First-principles data

According to DD-r²SCANH+SOC, ZnGaInO4 in R3m (+0.75% uniaxial strain parallel to [1-100]) has a calculated electronic band gap of 3.99 eV. In the lab, unstrained ZnGaInO4 (R-3m) shows a band gap of 3.27 eV (powder, optical gap). According to HSE06, Al4GaAs4Sb in Imm2 has a calculated electronic band gap of 1.79 eV. At the HSE06 level, NbTaGe2Si2 in Amm2 shows a calculated electronic band gap of 0.00 eV. At the MS-B86bl level, CuRhTe4 in P2/m (-0.8% uniaxial strain parallel to [100]) shows a calculated electronic band gap of 0.00 eV. At the r²SCAN50 level, Ba5Ta4O15 in P-3m1 (+0.8% uniaxial strain along [1-100]) shows a calculated electronic band gap of 7.91 eV. Measurements on unstrained Ba5Ta4O15 (layered perovskite type, P-3m1) find a band gap of 3.9 eV (powder). According to PBEsol+D3(BJ), alpha-Ga2O3 in R-3c (+1.5% uniaxial strain along [1-100]) has a calculated electronic band gap of 2.73 eV. As measured, unstrained Ga2O3 (α, corundum, R-3c) has a band gap of 5.1 eV. At the HSE06 level, chalcopyrite AgInS2 in I-42d (+2% uniaxial strain along [100], other dimensions held) shows a calculated electronic band gap of 1.50 eV. Experiment gives unstrained AgInS2 (chalcopyrite, I-42d) a band gap of 1.91 eV (300 K, direct, photoconductivity). At the HSE06 level, Pb4SSe3 in P4/mmm shows a calculated electronic band gap of 0.76 eV. At the r2SCAN level, Sn3Cd3S4Se2 in P3m1 shows a calculated electronic band gap of 0.00 eV. At the HSE06 level, wurtz-stannite Cu2MgSiS4 (biaxially strained by +1.5% in the (001) plane, cell otherwise fixed) shows a calculated electronic band gap of 2.97 eV. In experiments on unstrained Cu2MgSiS4 (Pmn21), the band gap is 3.2 eV (powder, UV/Vis/NIR diffuse reflectance). According to HISS+SOC, Zn4SSe2Te in P-4m2 has a calculated electronic band gap of 2.28 eV. According to HSE06, OsRbCsO2F4 in Cm (biaxial ε∥ = -3%, (001) plane) has a calculated electronic band gap of 3.15 eV. According to HSE06, AlSb in F-43m (at 3 GPa) has a calculated electronic band gap of 1.71 eV. Measurements on AlSb (F-43m) at ambient pressure find a band gap of 1.6 eV (300 K). According to HSE06, Ti4C2PS in P-6m2 has a calculated electronic band gap of 0.00 eV. According to PBEsol+SOC, ZrFe4Au in F-43m has a calculated electronic band gap of 0.00 eV. According to r2SCAN, Sn2Li4Se3STe2 in P1 has a calculated electronic band gap of 1.93 eV.